Calculated properties

compound; symmetry; system; method; remark; result; experimental value
orthorhombic tridymite (SiO2); C2221; neutral Si vacancy, 36-atom cell; DFT-PBEsol; -; "net spin moment of the cell 2 μB; largest spin moment on one atom 0.575 μB"; -
K2TaNbO6; Fm-3m; -; DFT (LDA); doubtful: it includes the strain energy of another functional's geometry; energy of mixing from KNbO3 and KTaO3 in the Pm-3m structure 0.361 meV/atom; -
D019 Co₃W; P6₃/mmc; point defect Vac_W⁰, 24-atom simulation cell; DFT-PBEsol; -; "density of states within about 0.4 eV of the Fermi level 1.051 states/eV per atom; spin polarisation near the Fermi level -29.76 %; net spin moment of the cell 10.74 μB; largest spin moment on one atom 0.967 μB"; -
WMoS4; P-6m2; -; LDA (VWN); -; "calculated widest gap near the Fermi level 0.737 eV; calculated gap between filled and empty levels 0.737 eV"; WMoS4 (alloy, P63/mmc): band gap 1.4 eV (photoluminescence at ambient conditions)
ordered ZnSe₀.₂₅S₀.₇₅; P4̄3m; -; RPBE; -; energy of mixing from ZnS and ZnSe in the F-43m structure 7.790 meV/atom; -
InAl2P2As; P3m1; (11-20) surface, 10.0 Å film; PBE0@PBE; -; electron affinity 3.94 eV; -
ZrHf₂S₄Se₂; C2/m; point defect S_Se⁰, 27-atom supercell, referenced to the pure elements; DFT (LDA); doubtful: it includes the strain energy of another functional's geometry; formation energy -0.70 eV; -
Re₂MoTi(1 1 0) slab; Fm3̄m; film 4.4 angstroms in thickness; DFT-PBE; -; surface energy 2.78 J/m2; -
ordered Mg₀.₈Zn₀.₂O(1 0 0) slab; C2/m; film 12.9 angstroms in thickness; DFT-r2SCAN; -; electron affinity 3.85 eV; -
rhombohedral Sb; R-3m; Sn substituting for Sb, under +1.5% of biaxial strain in the (0001) plane, 1 in 32; DFT-PBE; doubtful: it includes the strain energy of another functional's geometry; substitution energy 0.01 eV; -
Lu; P63/mmc; -; DFT-PBEsol; -; volume 27.6 Å³/atom; volume 29.69 Å³/atom (diffraction)
Pb₂CGe(112̄0) slab; R3m; film 8.2 angstroms in thickness; DFT-PBEsol; -; work function 4.02 eV; -
cesium (Cs); -; thin (110)-oriented layer, ≈8 Å thick, Cs → Ba substitution at the outermost Cs sites; DFT-PBEsol; -; density of states within about 0.2 eV of the Fermi level 1.926 states/eV per atom; -
Ba2N; R-3m; -; DFT-PBEsol; -; volume 33.6 Å³/atom; volume 35.03 Å³/atom (293 K, diffraction)
Rh₄ZnMgO₈; F4̄3m; point defect Mg_Rh⁰, 28-atom simulation cell; DFT-PBEsol; -; "mean outward shift of the defect site's first shell of neighbours 0.040 Å; largest shift of a host atom 0.074 Å"; -
titanium monoselenide (TiSe); Pnma; (1 0 0)-oriented surface, film 9.6 angstroms in thickness; RPBE; -; calculated band gap 0.00 eV; -
erlichmanite (osmium disulfide); -; point defect Cl_S, on 1 of 32 sublattice sites; DFT-r2SCAN; -; substitution energy 1.29 eV; -
GeSi₂O₆; C2; point defect Vac_O⁰ (site 2 of 3), 36-atom simulation cell; DFT-PBE; -; "mean outward shift of the defect site's first shell of neighbours -0.282 Å; largest shift of a host atom 0.424 Å"; -
GaAlW₂B₂; C2; point defect Ge_Al, on 1 of 5 sublattice sites; MACE-MPA-0 (machine-learned potential); -; substitution energy 1.21 eV; -
Al₂Ga₂InAs₅(0 1 0) slab; Cm; film 4.1 angstroms in thickness; PBE+D3(BJ); -; electron affinity 3.64 eV; -
TiSiC₂(112̄0) slab; P3m1; film 6.5 angstroms in thickness; DFT-PBE; -; calculated band gap 0.83 eV; -
MoSeTe; P3m1; sheet, 1 layer; PBE+D3(BJ); doubtful; ionization energy 5.47 eV; -
Sb4Se3Te3; Pm; sheet, 1 layer; DFT (LDA); -; electron affinity 4.22 eV; -
SnGeSi₄(1 0 0) slab; Imm2; 6.0-Å-thick slab passivated with hydrogen; DFT-PBEsol; -; electron affinity 3.50 eV; -
vanadium dioxide (VO₂); -; thin (100)-oriented layer, ≈9 Å thick, O → Se substitution at the outermost O sites; optB86b-vdW; -; work function 5.33 eV; -
Ge3Si3C2; P3m1; Al substituting for Si (site 2 of 3), 1 in 12; GFN1-xTB (tight binding); -; density of states within about 0.4 eV of the Fermi level 0.157 states/eV per atom; -
CoSi2; -; (111) film, about 9 Å thick; DFT-PBEsol; -; work function 5.22 eV; -
GeSb₂Se₂Te₂; R3m; point defect Vac_Ge⁰, 28-atom simulation cell; r2SCANh; -; "calculated widest gap near the Fermi level 0.344 eV; calculated gap between filled and empty levels 0.000 eV"; -
calcium plumbate (Ca₂PbO₄); Pbam; -; HSE06@PBE; -; calculated smallest direct gap 2.997 eV; -
niobium-tin (Nb₃Sn); Pm3̄m; (1 1 1)-oriented surface, film 9.6 angstroms in thickness; WC; doubtful: it includes the strain energy of another functional's geometry; surface energy 1.79 J/m2; -
CdI2-type hafnium disulfide; -; two-dimensional structure, 2-layer slab; DFT (LDA); -; calculated band gap 0.97 eV; bulk HfS2 (P-3m1): band gap 1.96 eV
SrMg2FeH8; P-3m1; neutral Li interstitial, 36-atom cell; DFT-PBE; doubtful; "net spin moment of the cell 0.333 μB; largest spin moment on one atom 0.073 μB"; -